Calculated properties

At the PET-MAD-S 1.6 (machine-learned potential) level, BaHfO6SrTi (space group I-4, no. 82) (biaxial ε_∥ = -1%, (110) plane) shows an energy relative to the unstrained structure of 3.155 meV per atom and a mean in-plane stress σ_∥ (positive = tensile) of -3.868 GPa.
At the GGA-PBE level, BrCs2I (space group Fm-3m, no. 225) (under biaxial strain of +1.6% in the (001) plane, other dimensions fixed) shows an energy relative to the unstrained structure of 2.045 meV per atom and a mean in-plane stress σ_∥ (positive = tensile) of 0.413 GPa.
At the GGA-PBEsol level, HfZrCN (space group R3m) shows a lattice constant a of 3.240 angstrom, a unit-cell edge length c of 15.89 angstrom, a volumetric mass density of 10.19 g/cc and a nearest-neighbor distance averaged over all atoms of 2.281 angstrom.
At the MACE-MPA-0 (machine-learned potential) level, C2Si5Sn (space group Cm, no. 8) (biaxial ε_∥ = +1.5%, (001) plane) shows an energy relative to the unstrained structure of 3.225 meV per atom and a mean in-plane stress σ_∥ (positive = tensile) of 2.099 GPa.
According to PW91, C2Hf5N4Zr (space group P-3m1, no. 164) has an average DOS within approximately ±0.4 eV of the Fermi level of 0.263 states/eV per atom.
According to GGA-PBEsol, CdK4P2 (space group R-3m, no. 166) (-1.6% [11-20] uniaxial strain) has a lowest Γ-point phonon frequency excluding acoustic modes (imaginary reported as negative) of 52.69 cm-1.
At the r²SCAN level, AlInSb2 (space group P-4m2, no. 115) (+0.8% [001] uniaxial strain) shows a hole effective mass (harmonic mean over directions) of 0.121 m_e, an energy relative to the unstrained structure of 0.317 meV per atom and a σ (uniaxial, tension positive) of 0.401 GPa.
According to DFT-LDA, indium monophosphide (InP) (remark: doubtful: the gap is so narrow that the bands may be inverted) has a m_e* of 0.02 m_e. When it is measured, the electron mass is 0.077 m_e (zincblende, 300 K).
According to PBE+D3(BJ), PbCdI4 (space group P3m1) (+2.4% biaxial strain in the (0001) plane) has a lowest Γ-point phonon frequency excluding acoustic modes (imaginary reported as negative) of 16.33 cm-1.
At the RPBE+D3 level, AsBeK4P (space group R3m, no. 160) (shear strain of +1.12% between the [1-100] and [0001] directions) (remark: doubtful) shows a hole effective mass (harmonic mean over directions) of 2.850 m_e.
According to SCAN, vanadium disilicide (VSi2) (space group I4/mmm, no. 139) has an average DOS within approximately ±0.2 eV of the Fermi level of 0.391 states/eV per atom.
At the HSE06@PBE level, GeSi7 (space group C2/m, no. 12) (biaxial ε_∥ = +0.75%, (010) plane) shows a calculated E_gap of 1.1 eV.
According to SCAN, O6Pb2Zr (space group C222, no. 21) has a calculated E_gap of 1.8 eV.
According to GGA-PBEsol, SnPb2S3 (space group Immm) (+1.5% biaxial strain in the (001) plane) has a longest Pb–neighbour distance in the first coordination sphere of 2.970 angstrom and a lattice strain Δd/d_0 of the (001) planes of -1.126 %.
At the PET-OMat-S+D3(BJ) (machine-learned potential) level, a free-standing 2D crystal of Se4SnZr (biaxially strained in plane by +1.5%) (remark: without LO-TO splitting) shows a highest Γ-point phonon frequency of 247 cm-1.
According to GGA-PBEsol, Fe3GaO6 (space group R3, no. 146) (in the InFe3O6 lattice) has a magnetic moment per atom of 0.5 Bohr magnetons per atom.
At the PBEsol+U level, La2NiVO6 (space group P4/mmm) (remark: doubtful) shows a magnetic moment per atom of 0.3 Bohr magnetons per atom.
At the r2SCAN+D3(BJ) level, Mo4S3Se4Te (space group Cm, no. 8) (+0.8% [010] uniaxial strain) shows a lattice constant a of 26.50 angstrom, a lattice parameter b of 3.305 angstrom, a unit-cell edge length c of 5.662 angstrom, a volumetric mass density of 6.330 g/cc, a nearest-neighbor distance averaged over all atoms of 2.470 angstrom and a minimum first-shell coordination distance d_min of Se of 2.514 angstrom.
At the rigid-ion Morse (force field) level, BaO6SrZr2 (space group Amm2, no. 38) (+1% [001] uniaxial strain) (remark: doubtful) shows an energy relative to the unstrained structure of 1.035 meV per atom and a σ (uniaxial, tension positive) of 2.274 GPa.
According to GW (G0W0 from PBE), Cd2SeTe (space group P-4m2, no. 115) has a calculated E_gap of 1.1 eV.
According to PBE+D3(BJ), ReS8W3 (space group Pmm2, no. 25) (-2.4% [001] uniaxial strain) has an average DOS within approximately ±0.4 eV of the Fermi level of 0.233 states/eV per atom, an energy relative to the unstrained structure of 6.561 meV per atom and a σ (uniaxial, tension positive) of -5.171 GPa.
According to SevenNet-0 (machine-learned potential), Al5InN6 (space group P-3m1, no. 164) (shear strain of +5.4% between the [1-100] and [0001] directions) has an energy relative to the unstrained structure of 11.39 meV per atom and a shear stress τ of 7.441 GPa.
According to r²SCAN, CoIrPtRuSi8 (space group Pmm2, no. 25) has an average DOS within approximately ±0.4 eV of the Fermi level of 0.291 states/eV per atom.
According to GGA-PBEsol, gallium monosulfide (GaS) (space group P6_3/mmc, no. 194) (starting from the wurtzite structure) (remark: doubtful: it includes the strain energy of another functional's geometry) has a ΔE relative to P-6m2 of 296.1 meV per atom.
At the MACE-MPA-0 (machine-learned potential) level, Hg2SeTe (space group P-4m2, no. 115) (-1.5% [001] uniaxial strain) shows a lowest Γ-point phonon frequency excluding acoustic modes (imaginary reported as negative) of 20.26 cm-1.
According to GGA-PBE, BiLi2NbO6 (space group R3, no. 146) (under biaxial strain of -3% in the (0001) plane, other dimensions fixed) has a calculated lowest direct band-gap energy E_dir of 1.861 eV.
At the DFT-LDA level, PdRh (space group P4/mmm, no. 123) shows an average DOS within approximately ±0.2 eV of the Fermi level of 1.744 states/eV per atom and an average Fermi velocity of 3.622 10⁵ m/s.
At the HSE06@PBE level, As3Ga8P5 (space group Pm, no. 6) (biaxial ε_∥ = +0.5%, (100) plane) shows a calculated E_gap of 1.7 eV.
According to GGA-PBE, PdPtNi2 (space group R-3m) has an average DOS within approximately ±0.2 eV of the Fermi level of 1.534 states/eV per atom, an average Fermi velocity of 2.857 10⁵ m/s, a spin polarization around the Fermi energy of -73.23 %, a maximum local spin moment of 0.796 μB, a direction-averaged ω_p of 6.377 eV and an intraband plasma energy for polarisation parallel to the basal plane of 6.658 eV.
At the GGA-PBEsol level, L12 Ag3Au (space group Pm-3m) shows an average DOS within approximately ±0.2 eV of the Fermi level of 0.308 states/eV per atom and an average Fermi velocity of 10.71 10⁵ m/s.
According to HSEsol, manganese dibromide (MnBr2) (space group C2/m, no. 12) (in the MnCl2 lattice) has a maximum local spin moment of 4.503 μB. In the lab, unstrained MnBr2 (CdI2 type, P-3m1) shows an ordered moment of 5 μB (for Mn).
At the r²SCAN level, rhombohedral tetraaluminium tricarbide (biaxial ε_∥ = -1.5%, (0001) plane) shows a volume per atom of 11 Å³ per atom. Experimentally, unstrained Al4C3 (R-3m) has a volume of 11.42 Å³/atom (diffraction).